Computed values

With PBE, we obtain for B1 cadmium(II) oxide a longitudinal sound velocity of 4.86 km s⁻¹, a transverse sound velocity v_t of 2.38 km s⁻¹ and a Debye temperature (Θ_D) of 333 K. As measured, it has a Debye temperature of 255 K (NaCl type, 298 K, diffraction, X-ray Debye-Waller factors).
With PBEsol, we obtain for CsCl-type caesium iodide an atomic volume of 45.8 Å³/atom. Experiment gives it a volume of 47.62 Å³/atom (diffraction).
Calculations on YbIn3 (Pm-3m, #221) with HSE06 yield a Debye temperature (Θ_D) of 201 K.
Calculations on full-Heusler Ni2HfSn (Fm-3m, #225) with r2SCAN+D3 yield a unit-cell parameter a of 6.197 angstrom. Measurements on it find a = 6.237 Å (AlCu2Mn type, powder).
With r2SCAN+D4, we obtain for aragonite calcium carbonate a computed smallest direct gap of 4.89 eV.
Calculations on CuSiO3·H2O (R-3) with vdW-DF-cx yield a shear modulus (isotropic average) of 39.6 GPa, an isotropic modulus of elasticity E of 104 GPa, an isotropic transverse contraction ratio of 0.309, a single-crystal elastic constant C11 of 147 GPa, a single-crystal elastic constant C12 of 68.0 GPa and a single-crystal elastic constant C13 of 56.4 GPa.
Calculations on Cs2AgBiBr6 (Fm-3m) with AM05 yield an atomic volume of 36.2 Å³/atom.
With PBE+D3, we obtain for rock-salt CrN (Fm-3m) (remark: in its own antiferromagnetic order) a net spin moment of 0.00 μB/atom.
Calculations on rhombohedral titanium(III) fluoride with LAK yield a formation enthalpy of -3.78 eV/atom. In the lab, it shows a formation enthalpy of -1435 kJ/mol (298 K).
With LAK, we obtain for ytterbium dititanate (Yb2Ti2O7) (Fd-3m, #227) a net spin moment of 0.18 μB/atom.
Calculations on RbCuZrSe3 (Cmcm, #63) with BLYP yield an atomic volume of 28.0 Å³/atom.
Calculations on B3 beryllium telluride (based on the r2SCAN crystal structure) with G₀W₀@HSE06 yield a computed smallest direct gap of 5.20 eV. Measurements on it find a smallest direct gap of 4.1 eV (298 K).
Calculations on iseite (Mn2Mo3O8) with r2SCAN+D3 (remark: D3 may have made this false) yield a net spin moment of 0.00 μB/atom.
Calculations on BiCu3S3 (P2_12_12_1, #19) with r2SCAN+rVV10 (remark: the highest of several in any direction) yield an ω_LO(Γ) of 355 cm-1.
With r2SCAN+U, we obtain for rutile-type cobalt difluoride a shear modulus (isotropic average) of 31.4 GPa, an isotropic modulus of elasticity E of 86.3 GPa, an isotropic transverse contraction ratio of 0.376, a single-crystal elastic constant C11 of 124 GPa, a single-crystal elastic constant C12 of 113 GPa and a single-crystal elastic constant C13 of 93.8 GPa. In the lab, it shows a shear modulus of 39.22 GPa (rutile, 298 K, Hill average from single-crystal elastic constants, resonance) and a Poisson's ratio of 0.347 (rutile, 298 K, Hill average from single-crystal elastic constants, ultrasonic pulse).
With PBE+D3, we obtain for antimony sulfide bromide (SbSBr) (Pnma, #62) a unit-cell parameter a of 8.203 angstrom, a b of 3.934 angstrom and a c-axis length of 9.711 angstrom. Experimentally, it has a = 8.26, b = 3.97, c = 9.79 Å (diffraction, on the paper's own axes).